Calculated properties

[PBE] triclinic Hf2ZrTiO8 (P1, triclinic): V/N = 11 Å3/atom
[MACE-MPA-0 (machine-learned potential)] AuCu3-type MgPd3: V/N = 16 Å3/atom
[PBEsol] trigonal Si3GeO8 (P3, trigonal): V/N = 16 Å3/atom
[SevenNet-0 (machine-learned potential)] cubic Mo3Re (Pm-3n, cubic): V/N = 16 Å3/atom
[PBEsol] monoclinic Mg3CdZn2S6 (C2, monoclinic): V/N = 22 Å3/atom
[PBEsol] monoclinic Tl3AsSe2S (Cm, monoclinic): V/N = 27 Å3/atom
[PBEsol] trigonal CaCd2P2 (P-3m1, trigonal): V/N = 22 Å3/atom [experiment: volume = 22.28 Å³/atom (diffraction)]
[r2SCAN] rhombohedral In2Ga2AlSb5 (R3m, rhombohedral): V/N = 32 Å3/atom
[PET-MAD-S 1.6 (machine-learned potential)] orthorhombic SnSi7 (Cmm2, orthorhombic): V/N = 23 Å3/atom
[r2SCAN+rVV10] orthorhombic Mo2WO9 (Cmmm, orthorhombic): V/N = 15 Å3/atom
[PBE] Zn2TeSe (P-4m2): V/N = 26 Å3/atom
[MACE-MPA-0 (machine-learned potential)] monoclinic HfSnGe4Si2O16 (C2/m, monoclinic): V/N = 10 Å3/atom
[PBE+D3] Mg2Zn3Te5 (R3m): V/N = 31 Å3/atom
[PET-OMAD-S (machine-learned potential)] rhombohedral InGa2AlAs4 (R3m, rhombohedral): V/N = 24 Å3/atom
[PBEsol] orthorhombic HfTi4N5 (Immm, orthorhombic): V/N = 10 Å3/atom
[rigid-ion Morse (force field)] rhombohedral iron(III) oxide (R-3c, rhombohedral): V/N = 10 Å3/atom [experiment: Fe2O3 (C2/c): volume = 10.07 Å³/atom (293 K, diffraction)]
[SevenNet-0 (machine-learned potential)] TiNbSi4 (P21/m): V/N = 15 Å3/atom
[r2SCAN] monoclinic InScAl2O6 (P2_1/c, monoclinic): V/N = 11 Å3/atom
[PBEsol] Ni4GeSi3 (Pmm2): V/N = 12 Å3/atom
[PBE] Cd4SeS2Te (Pm): V/N = 29 Å3/atom
[PET-OMat-S (machine-learned potential)] tetragonal Ca3BN3 (P4/mmm, tetragonal): V/N = 15 Å3/atom [experiment: volume = 14.78 Å³/atom (diffraction)]
[SevenNet-0 (machine-learned potential)] TaW (Cmmm): V/N = 17 Å3/atom
[PBEsol] Zn5S3Se2 (C2): V/N = 20 Å3/atom
[PBE] monoclinic MgCd2ZnTe4 (Cm, monoclinic): V/N = 34 Å3/atom